First-principles data

## tetragonal C$_2$HgN$_2$ (space group #122), under an applied pressure of 4 GPa
mBJ results
hole mass (harmonic mean over directions): 2.342 m_e

## Ca2SnO4 (space group Pbam), -1.5% biaxial strain in the (010) plane
PBEsol results
volume: 12.8 Å³/atom
expt.: unstrained Ca2SnO4 (Pbam): volume = 13.02 Å³/atom (diffraction)

## rhombohedral Mo-Al compound MoAl$_5$ (space group #155)
LDA results
energy of formation: -0.24 eV/atom

## rhombohedral AlB$_4$NP$_4$ (space group #160), under an applied pressure of 5 GPa
PBEsol results
volume: 11.2 Å³/atom

## post-perovskite zinc metagermanate
HSE06 results
volume: 9.3 Å³/atom

## trigonal BaBiAsO$_6$ (space group #149)
r²SCAN results
bulk modulus: 95 GPa

## hexagonal lanthanum nickel antimonide LaNiSb (space group #194)
BEEF-vdW results
energy of formation: -0.88 eV/atom

## trigonal Ru-Ag-Cu compound RuAg$_2$Cu$_3$ (space group #156), (0001) biaxial strain, ε$_∥$ = +2.4%, ε$_⊥$ = 0
r²SCAN-L results
remark: doubtful
largest spin moment on one atom: 1.006 μB

## tetragonal CO$_2$ (carbon dioxide) (space group #136), under an applied pressure of 1 GPa
vdW-DF3-opt1 results
volume: 12.5 Å³/atom
expt.: CO2 (Pa-3) at ambient pressure: volume = 14.82 Å³/atom (150 K, diffraction)

## monoclinic Ti-Ni compound Ti$_2$Ni$_7$ (space group #12)
SevenNet-l3i5 (machine-learned potential) results
volume: 11.8 Å³/atom

## Hf2Zr2C3O (space group R-3m), at 15 GPa
PET-OMAD-S (machine-learned potential) results
shear modulus (Hill average): 155.6 GPa
Young's modulus (Hill average): 391.1 GPa
elastic constant C11: 472.6 GPa
elastic constant C12: 150.8 GPa
elastic constant C13: 188.7 GPa
elastic constant C33: 410.7 GPa

## rhombohedral PbB$_2$ZrO$_6$ (space group #148)
PBEsol results
elastic Debye temperature: 411.9 K

## CdSrO2 (space group P4/mmm, no. 123)
PBEsol results
elastic constant C33: 216.1 GPa
elastic constant C44: 53.95 GPa
Poisson's ratio (Hill average): 0.275
longitudinal speed of sound in a polycrystal: 5.430 km/s
transverse speed of sound in a polycrystal: 3.024 km/s
elastic Debye temperature: 406.9 K

## orthorhombic Pd-Fe-Co compound Pd$_2$Fe$_3$Co$_2$ (space group #44)
PBEsol results
volume: 12.2 Å³/atom

## trigonal Na$_2$IrF$_6$ (sodium hexafluoroiridate(IV)) (space group #162), -0.5% (0001) biaxial strain
MACE-MPA-0 (machine-learned potential) results
volume: 14.2 Å³/atom

## tetragonal cadmium ruthenium nickel carbide CdRuNi$_2$C (space group #123), uniaxial strain ε = +4.5% along [100]
HSE06 results
volume: 12.2 Å³/atom

## orthorhombic C$_4$H$_6$O$_2$ (space group #43), under an applied pressure of 8 GPa
LDA results
theoretical band gap: 4.31 eV

## tetragonal barium manganese sulfide Ba$_3$Mn$_2$S$_6$ (space group #139), (110)-layered antiferromagnetic order
PBEsol results
net moment: 0.00 μB/atom

## orthorhombic Mo-Pt-Co compound Mo$_3$Pt$_4$Co (space group #35)
rVV10 results
volume: 15.5 Å³/atom

## tetragonal scandium lead tantalum oxide ScPb$_2$TaO$_6$ (space group #127), -3% axial strain along [100] at fixed cross-section
TM results
theoretical smallest direct gap: 1.796 eV

## anatase titanium dioxide (space group #141), -3% (001) biaxial strain
PBEsol results
static permittivity: 32.2
expt.: unstrained TiO2 (anatase, I41/amd): static permittivity = 31 (average over directions)

## tetragonal Y-Sc-Zn-In compound YScZnIn (space group #129)
PBEsol results
density of states within about 0.4 eV of the Fermi level: 0.682 states/eV per atom
energy relative to the F-43m order: -11.66 meV/atom

## wurtzite zinc selenide (space group #186), uniaxial strain ε = -0.75% along [1-100]
HISS results
mean electron mass: 0.15 m_e
expt.: unstrained ZnSe (F-43m): electron mass = 0.13 m_e

## tetragonal barium gold fluoride BaAu$_2$F$_{12}$ (space group #115)
r²SCAN+D3(BJ) results
remark: doubtful
hole mass (harmonic mean over directions): 3.499 m_e